Calculated properties

| compound | symmetry | method | result | experiment |
|---|---|---|---|---|
| Ca$_{3}$Pd$_{8}$Sb | #160 | DFT-r2SCAN | electric field gradient V$_{zz}$ at Sb 3.05 ×10²¹ V/m²; quadrupole asymmetry parameter for antimony 0.00; Sb quadrupolar coupling constant C$_{Q}$ (absolute value) 40.1 MHz; highest Sb NQR frequency 12.0 MHz | - |
| DyPdTl | #189 | DFT-r2SCAN | density of states at the Fermi level with spin-orbit coupling 0.71 per eV per atom | - |
| FeCu$_{2}$ | #139 | r2SCAN+SOC | spin-only saturation magnetization μ₀M_s 0.94 T | - |
| MgZrZn$_{11}$ | #12 | DFT-r2SCAN | unscreened Drude plasma energy 4.87 eV; lowest unscreened intraband plasma energy over electric-field directions 4.43 eV; lowest plasmon frequency 12.92 eV; solar absorptivity of the opaque material 37 %; T$_{lum}$ (film thickness 10 nm) 11 %; hyperbolic window width 0.00 eV | - |
| La$_{2}$Rh$_{2}$Ge$_{3}$ | #63 | DFT-r2SCAN | E$_{f}$ -0.87 eV atom⁻¹ | - |
| Sr2TaVO6 | P21/c | r2SCAN+U | occupation n_5d per Ta atom 2.4; DOS-weighted average of E − E$_{VBM}$ over occupied Ta 5d states -5.47 eV; occupation n_3d per V atom 3.1; DOS-weighted average of E − E$_{VBM}$ over occupied V 3d states -2.45 eV; occupation n_2p per O atom 5.1; DOS-weighted average of E − E$_{VBM}$ over occupied O 2p states -4.02 eV | - |
| ZrHg$_{3}$ | #221 | DFT-r2SCAN | volume per atom 21.4 A^3/atom | volume = 20.79 Å³/atom (diffraction) |
| La$_{3}$NiBi | #62 | r2SCAN+rVV10 | density of states at the Fermi energy 0.30 per eV per atom | - |
| RbCa2CeCl8 | P2/m | r2SCAN+U shifted to the HSE06 gap | photon energy hν at the 1 per micron onset of direct absorption 6.40 eV; calculated onset energy in excess of the band gap E$_{g}$ 1.54 eV; photon energy hν at the 10 per micron onset of direct absorption 7.95 eV; α$_{dir}$(589 nm) 0.00 per μm; theoretical maximum power conversion efficiency of a 0.5 μm thick solar cell from direct absorption 0.0 % | - |
| Hf$_{5}$Fe$_{4}$Pt | #123 | DFT-r2SCAN | occupation n_5d per Hf atom 3.1; centroid of the occupied Hf 5d PDOS (E$_{F}$ = 0) -2.52 eV; occupation n_3d per Fe atom 6.9; centroid of the occupied Fe 3d PDOS (E$_{F}$ = 0) -1.70 eV; occupation n_5d per Pt atom 8.9; centroid of the occupied Pt 5d PDOS (E$_{F}$ = 0) -4.46 eV | - |
| Mg$_{2}$Au$_{4}$AlSn | #166 | DFT-r2SCAN | reflectance at a wavelength of 450 nm 78 %; reflectance at a wavelength of 550 nm 79 %; reflectance at a wavelength of 633 nm 79 %; reflectance at a wavelength of 650 nm 80 % | - |
| MgAg6Al6 | P6/mmm | DFT-r2SCAN | shortest Al–Al distance 2.67 Å; distance between the nearest silver and aluminum atoms 2.70 Å; distance between the nearest magnesium and silver atoms 2.97 Å | - |